First-principles data

Gd<sub>3</sub>InO<sub>6</sub> in Ia-3 by HSE -> calculated E<sub>g</sub> (direct) 3.73 eV, density 7.51 g/cm³, signed distance to the hull of all other phases (positive above) 44 meV/atom
Ti2CuIn in I4/mmm by PBEsol+DMFT at 600 K with a fixed double counting, paramagnetic -> paramagnetic DMFT band gap 0.0 eV, DMFT mass renormalization 1.40, DMFT Sommerfeld coefficient C<sub>el</sub>/T per formula unit 14.6 mJ/(mol K²), largest DMFT instantaneous on-site magnetic moment (z component) 1.71 Bohr magnetons, largest long-lived local moment along one axis in paramagnetic DMFT 0.42 Bohr magnetons
Pt<sub>3</sub>Ta in Pmmn, (021) face by r²SCAN -> work function φ 5.10 eV
Ag<sub>3</sub>PSe<sub>4</sub> in Pmn2<sub>1</sub>, (010) face by r²SCAN -> surface energy per unit area 0.14 J/m2
Mg<sub>2</sub>Pd<sub>5</sub> in C2/m by r2SCAN, at 300 K with vibrations -> r2SCAN volume at room temperature including vibrational effects 15.57 Å³ per atom
VTcOF<sub>5</sub>·4H<sub>2</sub>O in P2<sub>1</sub> by r2SCAN+U+rVV10 (remark: the magnetic order is undecided) -> total magnetic moment per atom 0.05 μB per atom
Mn5O8 in C2/m, (100) surface by r2SCAN+U -> surface energy per unit area 0.87 J/m2
Hg<sub>2</sub>P<sub>2</sub>O<sub>7</sub>·2H<sub>2</sub>O in P-1 by the RPA on the volume (on r2SCAN's orbitals) -> V<sub>0</sub> (RPA) 11.11 Å³ per atom; vs lab value: volume = 11.19 Å³/atom (diffraction)
Pt<sub>5</sub>Th<sub>3</sub> in P-62m by r²SCAN -> bulk modulus K 151 GPa
NbNi<sub>15</sub>Sb<sub>4</sub> in P4/mmm, (001) face by r²SCAN -> surface energy per unit area 1.48 J/m2
Hf<sub>3</sub>O<sub>10</sub>Sr<sub>4</sub> in Cmce by r2SCANh -> enthalpy of formation -3.40 eV/atom
Gd<sub>4</sub>Te<sub>7</sub> in P-4m2 by r²SCAN -> modulus of rigidity (G) 29 GPa, elastic modulus 74 GPa